Simulation summary

* HfTa5Mo6 (Immm): DFT-r2SCAN cell volume per atom 17 Å3/atom
* TaPtSi (Pnma): DFT (LDA) cell volume per atom 15 Å3/atom
* Zr2AsN (P4/mmm): PET-OMat-S (machine-learned potential) cell volume per atom 17 Å3/atom
* TaWS3Se (Pm): rVV10 cell volume per atom 20 Å3/atom
* Mn2Ge (Fmmm): DFT-PBEsol cell volume per atom 13 Å3/atom
* Ti2Ni3 (Cmcm): MACE-MPA-0 (machine-learned potential) cell volume per atom 13 Å3/atom
* Nb4Ru8LiIn3 (Pm-3m): PET-MAD-S 1.6 (machine-learned potential) cell volume per atom 16 Å3/atom
* IrRuRh4Ni2Al8 (Imm2): MACE-MPA-0 (machine-learned potential) cell volume per atom 13 Å3/atom
* Ti2VO6 (Pnnm): DFT-HSE06 cell volume per atom 11 Å3/atom
* LaNi2SbC (Cmcm): DFT-HSE06 cell volume per atom 17 Å3/atom
* Mo5Ir4Ni (P4/mmm): SevenNet-0 (machine-learned potential) cell volume per atom 15 Å3/atom
* ordered InSe0.5S0.5 (P6_3mc): PET-OMat-S+D3(BJ) (machine-learned potential) cell volume per atom 28 Å3/atom
* VAl12 (Im-3): DFT-PBEsol cell volume per atom 16 Å3/atom
* TiTaNi2Al4 (Pmm2): optB86b-vdW cell volume per atom 14 Å3/atom
* TaPt2Ni (Pmmn): r²SCAN+rVV10 cell volume per atom 14 Å3/atom
* BaLu2NiO5 (Immm): DFT-r2SCAN cell volume per atom 13 Å3/atom [experiment: BaLu2NiO5 (Pnma): volume = 13.13 Å³/atom (diffraction)]